Computed values

GGA-PBEsol run on α-PbO2-type SnO2(110) slab, film thickness 7.3 Å finished: valence band maximum below the vacuum level = 7.3 eV [lab value: SnO2 (P42/mnm): ionisation energy 8.6 eV]
HISS run on Hf3PtS8, neutral Pt-on-Hf antisite (site 1 of 2) in a sheet, 36-atom cell finished: electron affinity = 4.8 eV
GGA-PBEsol run on MgY2GeO6(11-20) slab [R-3], film thickness 5.4 Å finished: calculated direct gap E_g,dir = 3.173 eV
HSE run on Ge3Si4C3 [Cm] finished: calculated E_gap = 0.0 eV
SCAN+rVV10 run on barium tantalum niobium oxide (Ba2TaNbO6) [Fm-3m], Fe_Ta, substituted fraction x = 1/4 (remark: doubtful: it includes the strain energy of another functional's geometry) finished: ΔE_sub = 1.6 eV
PBEsol+DMFT run on CoNiCu2 intermetallic [R3m] finished: maximum PM-phase persistent d-shell moment = 0.919 Bohr magnetons, maximum instantaneous local moment of a d shell = 1.628 Bohr magnetons, ratio of the quasiparticle effective mass to the band mass = 2.264
r²SCAN run on Sc4AuSe3 [P2/c] finished: volume = 21 A^3/atom
rVV10 run on WMo3S2Se6 [Pm], vanadium at the Mo position (site 2 of 3), substituted fraction x = 1/6 finished: ΔE_sub = 0.1 eV
HSE run on potassium sodium zinc oxide (KNaZnO2) [C2/c], (001) face, film thickness 4.4 Å finished: calculated direct gap E_g,dir = 3.050 eV
MACE-MPA-0+D3(BJ) (machine-learned potential) run on LuSc3H4O4Se4 [Cm] finished: Voigt–Reuss–Hill shear modulus = 32.40 GPa, Hill-averaged Young's modulus = 84.75 GPa, maximum zone-centre vibrational frequency of the computational cell = 3271 cm^-1, mixing enthalpy with respect to P21/m LuHOSe and P21/m ScHOSe = 1.678 meV atom⁻¹, Hill-averaged Poisson ratio = 0.308, longitudinal wave velocity of the polycrystalline aggregate = 4.814 km/s
r²SCAN+rVV10 run on Pb2SBr2 [Cmcm], sheet, 2 layers finished: valence band maximum below the vacuum level = 5.5 eV
r²SCAN run on ordered CdS0.8Se0.2(11-20) slab [R-3m], film thickness 7.7 Å finished: valence band maximum below the vacuum level = 5.4 eV
PET-OMat-S (machine-learned potential) run on Mg5Pt6Al [Immm], Au substituting for Pt (13-fold site), 1 in 12 finished: ΔE_sub = 0.9 eV
HSE run on delafossite AgGaO2 [R-3m], Cr_Ga, dopant: Cr, 25% finished: calculated maximum bandgap in the neighbourhood of the Fermi energy = 2.121 eV, calculated energy gap between occupied and unoccupied states = 2.121 eV, net magnetic moment of the simulation cell (spin only) = 3 Bohr magnetons [lab value: undoped AgGaO2 (α, R-3m): band gap 2.4 eV]
HSE run on SrCuSF [P4/nmm], (100) surface, 9.7 Å film finished: calculated E_gap = 2.6 eV [lab value: bulk SrCuSF (P4/nmm): band gap 3.1 eV]
rMS-RPBEl run on BaSrPd2Pb6 intermetallic [Amm2] (remark: doubtful: it includes the strain energy of another functional's geometry) finished: heat of formation = -0.5 eV per atom
r²SCAN+rVV10 run on ZrTiSnS6 [P3m1], Ta substituting for Ti, 1 in 4 finished: ΔE_sub = 0.9 eV
MS-B86bl run on Cd2Zn4SeTe5 [P1], V_Zn^0 (site 1 of 4), 24-atom supercell, referenced to the pure elements (remark: doubtful: it includes the strain energy of another functional's geometry) finished: E_f = 2.2 eV
DD-RSH-CAM run on scheelite-type CaMoO4 [I41/a], Fe substituting for Ca, 1 in 4 finished: calculated maximum bandgap in the neighbourhood of the Fermi energy = 5.583 eV, calculated energy gap between occupied and unoccupied states = 5.583 eV, net magnetic moment of the simulation cell (spin only) = 4 Bohr magnetons, largest atomic spin magnetic moment = 3.816 Bohr magnetons [lab value: undoped CaMoO4 (I41/a): band gap 4.76 eV (single crystal, optical absorption edge)]
r²SCAN run on Rb2HOBr(010) slab [P2_1/m], film thickness 11.0 Å finished: surface energy per unit area = 0.3 J/m²
BLYP run on MgNi2Al intermetallic [Fm-3m], (110) face, film thickness 8.3 Å finished: density of states N(E) averaged over approximately E_F ± 0.2 eV = 0.470 states/eV per atom
AM05 run on titanium gold carbide (Ti2Au2C) [R-3m] finished: density of states N(E) averaged over approximately E_F ± 0.2 eV = 0.451 states/eV per atom
r²SCAN run on FeCo5Zn2 intermetallic [I4/mmm], (100) face, film thickness 7.9 Å finished: density of states N(E) averaged over approximately E_F ± 0.2 eV = 0.743 states/eV per atom, spin polarization near the Fermi level = -53.24 %, largest atomic spin magnetic moment = 3.043 Bohr magnetons
HSE run on Ta3Nb4Rh intermetallic [P4/mmm], (110) face, film thickness 11.5 Å finished: E_vac − E_F = 4.6 eV